dicesium carbonate in P2₁/c, monoclinic by BEEF-vdW, with its ensemble's spread → E_f -1.8 eV atom⁻¹ [experimental value: formation enthalpy = -1139.7 kJ/mol (298 K)]
TlInP₂Se₆ in P1̄, triclinic by BEEF-vdW → E_f -0.3 eV atom⁻¹
rhombohedral dibismuth tritelluride by rev-vdW-DF2 (remark: without LO-TO splitting) → highest Γ-point phonon frequency 137 1/cm [experimental value: highest zone-centre phonon = 134 cm⁻¹ (tetradymite, Raman spectroscopy)]
fcc Ir in Fm-3m by HSEsol → polycrystalline shear modulus G 277 GPa, Young's modulus of a randomly oriented polycrystal 683 GPa, Poisson coefficient ν in the isotropic approximation 0.232, elastic tensor component C11 717 GPa, elastic tensor component C12 278 GPa, elastic tensor component C13 278 GPa [experimental value: shear modulus = 210 GPa (fcc), Young's modulus = 524 GPa (bulk value), Poisson's ratio = 0.26, C11 = 580 GPa (single crystal, 300 K), C12 = 242 GPa (single crystal, 300 K)]
α-SnO in P4/nmm by r²SCAN+D3 → E_f -1.4 eV atom⁻¹ [experimental value: formation enthalpy = -285.8 kJ/mol, or -1.481 eV/atom (romarchite)]
antifluorite diberyllium boride by BLYP → elastic tensor component C33 257 GPa, elastic tensor component C44 138 GPa, elastic tensor component C66 138 GPa
Cs₄Ge(P₂Se₆)₂ in Pca2₁, orthorhombic, based on the r²SCAN-rVV10 crystal structure by hybrid DFT (HSE06) (remark: it relaxed far from the starting structure) → calculated E_g (direct) 2.14 eV
monoclinic potassium lutetium double tungstate by vdW-DF3-opt2 → volume per atom 13 Å^3/atom [experimental value: volume = 12.85 Å³/atom (293 K, diffraction)]
CuSe3Br in Pmna by rev-vdW-DF2 → E_f -0.1 eV atom⁻¹
TmFeO3 in Pnma by r²SCANh → volume per atom 11 Å^3/atom [experimental value: volume = 11.10 Å³/atom (diffraction)]
PrPt in Pnma by r²SCAN+D3 → volume per atom 24 Å^3/atom
tetragonal spinel LiZnNbO4 in P4322 by hybrid DFT (HSE06) → calculated E_g (direct) 4.78 eV
MnV2O4 in Fd-3m by r²SCAN+D4 → bulk modulus B 180 GPa
Ni₂TiSn in Fm3̄m, cubic by rev-vdW-DF2 → total magnetic moment per atom 0.0 Bohr magnetons per atom
H-phase Ti₂AlC by OFR2 → a-axis lattice constant 3.048 Å, unit-cell parameter c 13.642 Å [experimental value: a = 3.06, c = 13.62 Å (H phase, Cr2AlC type)]
orthorhombic samarium monoaluminate by r²SCAN+rVV10 → a-axis lattice constant 5.270 Å, unit-cell edge length b 7.448 Å, unit-cell parameter c 5.275 Å [experimental value: a = 5.29, b = 7.474, c = 5.291 Å (diffraction, on the paper's own axes)]